r2SCAN gives monoclinic CuHgO₆Se₂ [No. 14] a largest atomic moment of 0.68 μB, a magnetisation of 0.00 T and a lead of parallel spins over the best other order of -2 meV per magnetic atom. r2SCAN gives tetragonal Ba₂N₅PW [No. 129] a net magnetic moment of 0.0 μB per atom. HSE06 gives tetragonal AgInS₂ [No. 141] a theoretical band gap of 0.0 eV. In experiments on AgInS2 (phase not stated), the band gap is 1.9 eV. r2SCAN+U predicts that trigonal Fe₅In₃O₁₂ [No. 162] has a volume of 12 Å³ per atom. HSE06 fit to orders, Monte Carlo gives PbFe2O4 [Ama2] (transition: Néel) a Néel temperature by the fit to orders in HSE06 of 727 K. r2SCAN+rVV10 gives CuInAlTe4 [C2221] a formation energy of -0.4 eV per atom. HSE06 predicts that triclinic Br₂Cl₉Sb [No. 2] has a theoretical band gap of 2.9 eV. r2SCAN+rVV10 gives GdBi3O6 [P-1] a volume of 16 Å³ per atom. r2SCAN gives the orthorhombic BeFeSi(010) surface [No. 43] (no spin) a work function of 4.6 eV. r2SCAN+U gives monoclinic MgNiO₄Zr [No. 14] a net magnetic moment of 0.0 μB per atom. r2SCAN predicts that AlNbO4 [I41md] has a net magnetic moment of 0.0 μB per atom. r2SCAN+rVV10 gives MgSO3·5H2O [P1] a volume of 8 Å³ per atom. r2SCAN gives tetragonal B₂Mg₂Ni [No. 127] a formation energy of 0.0 eV per atom. r2SCAN gives triclinic C₄Ga₅ [No. 2] a theoretical band gap of 0.0 eV. r2SCAN predicts that rhombohedral Li₄O₃ [No. 166] has a formation energy of -1.5 eV per atom. r2SCAN+rVV10 predicts that trigonal GeO₆Sn₂ [No. 162] has a volume of 11 Å³ per atom. PBEsol gives orthorhombic B₂MnY [No. 62] a shear modulus of 132 GPa and a Young's modulus of 319 GPa. r2SCANh predicts that triclinic O₂Sr [No. 1] has a volume of 15 Å³ per atom. In the lab, O2Sr (I4/mmm) shows a volume of 13.76 Å³/atom (diffraction). r2SCAN+rVV10 gives the orthorhombic CrIS(001) surface [No. 59] a surface energy of 0.1 J/m². r2SCAN gives the rhombohedral CaGeNi₃O₈(0001) surface [No. 166] a surface energy of 0.8 J/m². optB86b-vdW gives Tl2Au4Se3 [Pmmn] a formation energy of -0.2 eV per atom. RPBE against the same mixture predicts that hexagonal BCo₄La [No. 191] (compare: mixture) has an energy in RPBE above the mixture of its competing phases of 40 meV per atom. r2SCAN gives rhombohedral CeO₄Th [No. 166] a net magnetic moment of 0.0 μB per atom. HSE06 predicts that AgO [P21/c] has a volume of 14 Å³ per atom. Experiment gives it a volume of 13.33 Å³/atom (diffraction).